DFT results

At the PBE+D3(BJ) level, Mo3 Re1 S6 Se2 (space group P-6m2) shows an a of 3.192 Å, a unit-cell edge length c of 24.30 Å, a ρ of 6.385 g/cm^3, a mean distance to the closest neighbouring atom of 2.420 Å, a min. Re–1NN distance of 2.390 Å and a largest Re–ligand distance in the first coordination shell of 2.390 Å.

In experiments on K2SiF6 (Fm-3m), the volume is 14.99 Å³/atom (diffraction). According to MACE-MPA-0 (machine-learned potential), hieratite (K$_{2}$SiF$_{6}$) has an atomic volume of 16.0 Å³ per atom.

At the PBE level, Cd5 S5 Se1 Zn1 (space group P3m1) (at p = 1.5 GPa) shows a lowest Γ-point phonon frequency excluding acoustic modes (imaginary reported as negative) of 24.67 cm^-1.

According to PBEsol, AlSbP2Br2 (space group P2/m) (at 1 GPa) has a largest P–ligand distance in the first coordination shell of 2.116 Å and a relative volume change of -2.345 %.

According to PBEsol, Nb1 O6 Pb2 Sc1 (space group Amm2) has a ρ of 7.854 g/cm^3, a mean distance to the closest neighbouring atom of 2.030 Å, an a of 8.030 Å, a length of lattice vector b of 5.792 Å, a unit-cell edge length c of 5.894 Å and a mean bond length between the Sc site and its 6 nearest neighbours of 2.092 Å.

At the r2SCAN level, Co1 Li1 O1 Se1 (space group R3m) (at p = 1.5 GPa) shows a m$_{e}$* of 2.12 mₑ.

At the PBE level, La2Si3N4O3 (space group P-421m) shows a direction-averaged hole mass m$_{h}$ (harmonic mean) of 1.456 mₑ, a Voigt–Reuss–Hill shear modulus of 81.26 GPa, a Young's modulus (Voigt–Reuss–Hill average) of 206.3 GPa, a C11 of 274.1 GPa and a C12 of 110.8 GPa.

According to PBE, a two-dimensional (2D) nanosheet of S2 Zr1 has a conduction band minimum below the vacuum level of 5.26 eV.

According to PET-OMat-S (machine-learned potential), Hg1 Li2 Pb1 (space group P6$_{3}$/mmc) has an E$_{f}$ of -0.18 eV/atom.

At the vdW-DF level, Ga5 In1 P6 (space group P3m1) shows an E$_{f}$ of -0.37 eV/atom.

At the PET-MAD-S 1.6 (machine-learned potential) level, Al2 In1 N4 Sb1 (space group Pm) (remark: without LO-TO splitting) shows a highest phonon wavenumber at q = 0 (without LO–TO splitting) of 751 cm^-1.

According to PBE, Ge4 Ni2 Pd1 Ru1 (space group Pm) (biaxial ε$_{∥}$ = -2.25%, (001) plane) has a density of states N(E) averaged over approximately E$_{F}$ ± 0.2 eV of 0.313 states/eV per atom, a strain energy of 9.773 meV atom⁻¹ and an average in-plane stress (tensile positive) of -4.849 GPa.

According to AM05, ScInAlN3 (space group Imm2) (+2.4% uniaxial strain along [001]) has a direction-averaged hole mass m$_{h}$ (harmonic mean) of 0.491 mₑ.

At the r2SCAN level, W4S3Se5 (space group P3m1) (-1% biaxial strain in the (0001) plane) shows a theoretical E$_{g}$ of 0.90 eV.

At the PBEsol level, O3 Sn1 Sr1 (space group P3m1) shows an E$_{f}$ of -2.05 eV/atom.

According to PBE+D3(BJ), Al1 In1 O3 (space group Pm-3m) (at p = 3 GPa) has a density of states N(E) averaged over approximately E$_{F}$ ± 0.2 eV of 0.236 states/eV per atom.

At the PET-MAD-S 1.6 (machine-learned potential) level, Cd5Zn5S2Se8 (space group Cm) shows an atomic volume of 24.9 Å³ per atom.

At the r2SCAN level, O6 Pb2 Ti1 Zr1 (space group Pmm2) (at p = 10 GPa) shows an a of 3.969 Å, a length of lattice vector b of 7.868 Å, a unit-cell edge length c of 4.120 Å, a ρ of 8.383 g/cm^3, a mean distance to the closest neighbouring atom of 2.029 Å and a min. Zr–1NN distance of 1.954 Å.

At the PBE level, Br1 Cl5 Rb1 Tl5 (space group Pmmm) (biaxial ε$_{∥}$ = -0.8%, (001) plane) shows an atomic volume of 35.7 Å³ per atom.

Experiment gives unstrained TiO2 (rutile, P42/mnm) a smallest direct gap of 3.2 eV. According to HSE03, rutile TiO2 (space group P42/mnm) (+1.2% biaxial strain in the (001) plane) has a theoretical smallest direct gap of 3.100 eV.

According to GW (G0W0 from PBEsol), Ge1 N2 O1 Si1 (space group P2$_{1}$) has a theoretical smallest direct gap of 5.834 eV.

At the r2SCAN level, Nb1 Si6 Ta2 (space group C222) shows a largest Si–ligand distance in the first coordination shell of 2.841 Å.

According to PBE+D3(BJ), Ti2N2ClBr (space group Pmm2) (+1.5% biaxial strain in the (001) plane) has a largest N–ligand distance in the first coordination shell of 2.027 Å and an out-of-plane strain ε$_{⊥}$ for the (001) orientation of -1.220 %.

According to PBEsol, Ag9 Cu1 In2 Sn4 (space group Cm) (uniaxial strain ε = +3% along [100]) has a largest Cu–ligand distance in the first coordination shell of 3.484 Å and a ⟨ε$_{⊥}$⟩ of -1.003 %.